formula & space group & system & theory & remark & ionization energy [eV] & observed \\
\hline
Tl2PtCl6 & Fm-3m & (111) surface, ending in TlCl3 over Pt, from the bulk band edges & DFT-HSE06 & - & 7.5 & - \\
tetragonal SrSnO3 & I4/mcm & (110) surface, ending in O over Sn2O2, from the bulk band edges & DFT-HSE06 & - & 6.8 & SrSnO3 (Pnma): ionisation energy = 8.024 eV (film, 11 nm, in situ UPS) \\
Sm2O2Se & P-3m1 & (0001) surface, O termination above Sm, from the bulk band edges & DFT-HSE06 & 4f levels left out & 5.0 & - \\
barium aluminum sulfide Ba2AlS4 & P-1 & (010) surface, Ba termination above Ba and 3 S, from the bulk band edges & DFT-HSE06 & - & 4.9 & - \\
lanthanum copper tungsten oxide LaCuW2O8 & P-1 & (10-1) surface, O termination above O, from the bulk band edges & DFT-r2SCAN & - & 5.5 & - \\
sodium zinc oxide Na2Zn2O3 & P2_1/c & (010) surface, Na termination above Zn, from the bulk band edges & DFT-r2SCAN & - & 4.0 & - \\
Ba3Al4O9 & P-1 & (001) surface, ending in AlO over 2 O, from the bulk band edges & DFT-r2SCAN & - & 5.5 & - \\
Aurivillius-phase Bi2W2O9 & Pbcn & (010) surface, 2 O termination above 4 O, from the bulk band edges & DFT-HSE06 & - & 8.1 & - \\
calcium gallium oxide Ca5Ga6O14 & Cmc2_1 & (010) surface, 2 O (out of CaO2) termination above O, a half-occupied layer of Ga, Ca (out of CaO2) and 2 O, from the bulk band edges & DFT-r2SCAN & - & 6.6 & - \\
Ag2CdSnSeS3 & Cm & (111) surface, ending in S over Sn, from the bulk band edges & r2SCAN+rVV10 & - & 5.6 & - \\
copper magnesium vanadium oxide CuMgVO4 & Cmcm & (112) surface, 2 O termination above O, from the bulk band edges & DFT-HSE06 & - & 5.9 & - \\
delafossite LuAgO2 & R-3m & (0001) surface, a half-occupied layer of Ag termination above O, from the bulk band edges & DFT-r2SCAN & - & 4.2 & - \\